First-principles data

formula  symmetry  case  method  remark  formation energy [eV/atom]  experiment
ScCuF₄  R3̄m  -  SevenNet-l3i5 (machine-learned potential)  -  -2.84  -
AlIn₄P₂As₃  C2  -  PBE  doubtful: it includes the strain energy of another functional's geometry  -0.30  -
AuAgCa₂P₂  P6̄m2  -  LDA  -  -0.88  -
BaSi2  P6/mmm  -  r2SCAN  -  -0.39  BaSi2 (Pnma): formation enthalpy -140 kJ/mol (powder, Knudsen effusion vapour pressures)
ZrCoP  F-43m  -  PBEsol  -  -1.06  -
Ti₂HfO₆  C2  -  r2SCAN  doubtful: it includes the strain energy of another functional's geometry  -3.30  -
IrPtGeSi  Pm  -  PBEsol  -  -0.62  -
WSO₆  P4/mmm  -  PBE  -  -0.90  -
TiSnBa₂O₆  P4/mmm  started as Pmmm  SevenNet-l3i5+D3(BJ) (machine-learned potential)  -  -2.75  -
ordered GaP₀.₅As₀.₅  P3m1  -  PET-OMAD-S (machine-learned potential)  -  -0.34  -
In₄Au  Ccce  -  LDA  -  -0.11  -
CuCaH₃  Pm3̄m  -  SevenNet-l3i5 (machine-learned potential)  -  -0.31  -
2H-tantalum disulfide  -  -  SevenNet-l3i5 (machine-learned potential)  doubtful: it includes the strain energy of another functional's geometry  -1.03  formation enthalpy -354 kJ/mol (powder, Kubaschewski's thermochemical tables)
SnAu₂Te₃  Imm2  -  PET-MAD-S 1.6 (machine-learned potential)  -  -0.08  -
NaTlZn2F6  Pmm2  -  WC  -  -2.24  -
Ga₂In₂SeTe₃  Fmm2  -  MACE-MPA-0 (machine-learned potential)  -  -0.37  -
Al₃NiRhRu  P4mm  -  BLYP  doubtful: it includes the strain energy of another functional's geometry  -0.78  -
Ti₂TaHfSi₄  Pmm2  -  TPSS  doubtful: it includes the strain energy of another functional's geometry  -0.47  -
InAu₄Ge  P6̄m2  -  r2SCAN  doubtful: it includes the strain energy of another functional's geometry  0.05  -
germanium monosulfide  F4̄3m  -  r2SCAN  doubtful: it includes the strain energy of another functional's geometry  0.14  GeS (Pnma): formation enthalpy -69 kJ/mol, or -0.358 eV/atom (298 K)
Cu₃Au₇  C2  -  PBE  -  0.01  -
ScInSe₃  P6₃/mmc  -  PBE  doubtful: it includes the strain energy of another functional's geometry  -0.96  -
TiIn₂MgN₄  P6̄m2  -  PET-OMat-S (machine-learned potential)  -  -0.43  -
SnAuNa₂  F4̄3m  -  PBEsol  -  -0.27  -
PbGeSi2O8  C2/m  -  PBEsol  -  -1.95  -
CaBaF₂Cl₂  R3̄m  -  PBEsol  doubtful: it includes the strain energy of another functional's geometry  -2.93  -
Sn₂LiSbBr₈  P4mm  -  rev-vdW-DF2  -  -0.87  -
WSSe  R3m  -  RPBE  doubtful: it includes the strain energy of another functional's geometry  -0.57  -
MoWCr₂N₄  P3m1  P3m1 order with 4% unlike pairs  r2SCAN+rVV10  doubtful: it includes the strain energy of another functional's geometry  -0.48  -
Ga₄B₃P₇  Cm  -  PBE  -  -0.25  -
IrCu  P4/mmm  -  r2SCAN  -  0.27  -
ordered Sc₀.₂₅Al₀.₇₅N  Cm  -  PBE  doubtful: it includes the strain energy of another functional's geometry  -1.34  -